Zr4TaS10 in C2/m by r2SCAN+D3(BJ) -> heat of formation -1.74 eV/atom
hexagonal TaZn2 in P63/mmc, Zn-site Li (6-fold site), 1 in 24 by DFT-r2SCAN -> energy of substitution 0.89 eV
CrGaF4 in C2/c, Zn substituting for Ga, 1 in 6 by r2SCAN+rVV10 -> total spin magnetic moment of the cell 19 μB, max. atomic spin moment m_s 2.845 μB
monoclinic HfSnS2Se2 in C2, S-site Cl (3-fold site), 1 in 8 by N12 (remark: doubtful: it includes the strain energy of another functional's geometry) -> energy of substitution -0.94 eV
hexagonal Y3RuAl3Sn2(10-10) surface in P-62m, 12.4 Å film by HSE03 (remark: doubtful: it includes the strain energy of another functional's geometry) -> surface formation energy 1.15 J/m2
monoclinic ordered Mg0.375Cd0.125Zn0.5O in C2 by DFT-PBEsol -> bulk modulus B 118 GPa
hexagonal Co3Ag(11-20) surface in P-6m2, 5.2 Å film by DFT-r2SCAN -> WF 4.37 eV
monoclinic Cs2SrZn2S4(010) surface in C2/m, 6.1 Å film by DFT-PBEsol -> VBM depth below vacuum 3.53 eV
ScPt5Zn4 in P4/mmm by PET-OMat-S (machine-learned potential) -> bulk modulus B 164 GPa
monoclinic ordered Cd0.5Hg0.25Zn0.25S in Pm, Hg-site Cu, 1 in 4 by DFT-r2SCAN -> a-axis lattice constant 6.633 angstrom, cell length b 3.993 angstrom, lattice parameter c 7.060 angstrom, average distance from the impurity site to the 4 nearest atoms 2.311 angstrom, change in cell volume per atom -2.418 %
tetragonal Mn2CoAl3 in P4/mmm by PBEsol+DMFT -> largest persistent d-electron local moment in the paramagnet 2.505 μB, instantaneous d-shell moment (maximum over sites) 2.931 μB
orthorhombic ScGe2(001) surface in Cmcm, 9.4 Å film by r2SCAN+SOC -> D(E) averaged from about 0.2 eV below to about 0.2 eV above E_F 0.376 states/eV per atom
tetragonal Pt8LiCu23 in P4/mmm by DFT-r2SCAN -> a-axis lattice constant 7.358 angstrom, lattice parameter c 7.379 angstrom
Pt3Al in Pm-3m, (311) surface, 7.0 Å film by MS1 (remark: doubtful: it includes the strain energy of another functional's geometry) -> surface formation energy 2.35 J/m2
ScTa5Nb10C8 in P3m1, middle pair by DFT-r2SCAN -> a-axis lattice constant 6.264 angstrom, lattice parameter c 19.95 angstrom, d_min(Sc–Sc) 5.011 angstrom
Y3Sb in P1, neutral Y vacancy (14-fold site), 32-atom cell by DFT-PBEsol -> mean outward relaxation of the nearest neighbours around the defect 0.016 angstrom, largest atomic shift in the host crystal 0.261 angstrom
orthorhombic WRhPt in Imm2 by DFT-PBEsol -> bulk modulus B 320 GPa
YIrO4 in P21/c by SCAN+rVV10 (remark: doubtful: it includes the strain energy of another functional's geometry) -> heat of formation -2.17 eV/atom
M-YTaO4 by r2SCANh -> calculated largest energy gap near the Fermi level 5.525 eV, calculated HOMO-LUMO energy gap ΔE_HL 5.525 eV; vs experimental value: optical gap 5.0 eV (single crystal, absorption edge from Tauc plots of polarized transmittance)
rhombohedral MgCd5S2Se4 in R3, Se-site P (next to 3 Cd and 1 Mg), 1 in 8 by DFT-r2SCAN -> calculated largest energy gap near the Fermi level 0.799 eV, calculated HOMO-LUMO energy gap ΔE_HL 0.211 eV
tetragonal Ti2SiAs3 in P-4m2, neutral As vacancy defect (8-fold site), 48-atom cell by DFT-r2SCAN -> mean outward relaxation of the nearest neighbours around the defect -0.077 angstrom, largest atomic shift in the host crystal 0.191 angstrom
HgZnSSe in Pm by DFT (LDA) -> calculated VBM–CBM gap 0.00 eV
monoclinic CdSbP(100) surface in C2, 4.4 Å film by DFT (LDA) -> VBM depth below vacuum 4.74 eV
tetragonal Co2B in I4/mcm, Co-site Si, 6.25% Si by OFR2 -> D(E) averaged from about 0.4 eV below to about 0.4 eV above E_F 0.864 states/eV per atom, degree of spin polarisation around E_F -44.37 %, total spin magnetic moment of the cell 12.98 μB, max. atomic spin moment m_s 1.281 μB